First-principles data

Within r2SCAN+SOC, a 2D form of WSSe is found to have an E_f of -0.73 eV atom⁻¹.
ZrTaNbSi6 (space group P2) was studied in r2SCAN+rVV10, where its calculated VBM–CBM gap equals 0.00 eV.
Within GGA-PBE, LuYSn6 (space group P4/mmm, #123) is found to have a calculated density of 7.773 g/cm3, an average nearest-neighbor distance of 3.313 Å, a unit-cell parameter a of 4.695 Å, a cell length c of 9.458 Å and an average Y-site bond length (12 nearest neighbors) of 3.343 Å.
Within MACE-MPA-0+D3(BJ) (machine-learned potential), 1T-HfSe2 (space group P-3m1) (+1.2% shear strain between [11-20] and [0001]) is found to have a softest optical mode frequency at q = 0 (negative if unstable) of 121.2 cm⁻¹.
Ni3Sn4 (space group C2/m, #12) (under biaxial strain of -0.8% in the (010) plane) was studied in PET-OMAD-S (machine-learned potential), where its strain energy equals 1.067 meV atom⁻¹ and its average in-plane stress (σ_xx + σ_yy)/2 (tensile > 0) equals -1.272 GPa.
Within GGA-PBE, Tb2Fe8Co6Tl3 (space group R-3m, #166) is found to have an E_f of 0.29 eV atom⁻¹.
Al2TeSe (space group P4/mmm) was studied in TPSS, where its cell volume per atom equals 20.8 Å³/atom.
Measurements on SnO2 (P42/mnm) find a band gap of 3.6 eV (n-type). tin(IV) oxide (space group P42/nmc, #137) was studied in r2SCAN meta-GGA, where its calculated E_g (direct) equals 1.982 eV.
Experimentally, unstrained WS2 (P63/mmc) has a band gap of 1.38 eV. Within HSE06@PBE, 2H-tungsten(IV) sulfide (under biaxial strain of +3% in the (0001) plane) is found to have a calculated VBM–CBM gap of 1.11 eV.
Pb2TiTaO6 (space group P4/mmm, #123) (in the Ba2TiTaO6 lattice) was studied in GGA-PBEsol, where its N(E) within ~0.2 eV of E_F equals 0.315 states/eV per atom, its spin polarization near the Fermi level equals 16.44 % and its largest local magnetic moment (spin contribution) equals 0.308 Bohr magnetons.
Within GGA-PBE, ReB4 (space group Immm) is found to have a cell volume per atom of 8.4 Å³/atom.
Experimentally, Sc6FeSb2 (P-62m) has a volume of 21.81 Å³/atom (diffraction). Within WC, Sc6FeSb2 (space group P-62m, #189) is found to have a cell volume per atom of 21.3 Å³/atom.
Within GGA-PBE, a 2D form of Ti2Se3S (ε_biax = +1.5% in plane) is found to have a calculated VBM–CBM gap of 0.61 eV.
PtAuRuAl (space group Pmmm, #47) (at a pressure of 9 GPa) was studied in DFT-LDA, where its N(E) within ~0.2 eV of E_F equals 0.825 states/eV per atom and its average Fermi velocity equals 3.867 10⁵ m/s.
Experimentally, PbS (Fm-3m) has a density of 7500 kg/m³ (cubic, 299 K) and a = 5.94 Å (cubic). Within GGA-PBE, galena (PbS) (space group Fm-3m) is found to have a calculated density of 7.330 g/cm3, an average nearest-neighbor distance of 3.004 Å, a unit-cell parameter a of 6.008 Å and an average Pb-site bond length (6 nearest neighbors) of 3.004 Å.
Within GGA-PBE, Er2PrCo2Ge2 (space group Pbcm, #57) is found to have a cell volume per atom of 19.9 Å³/atom.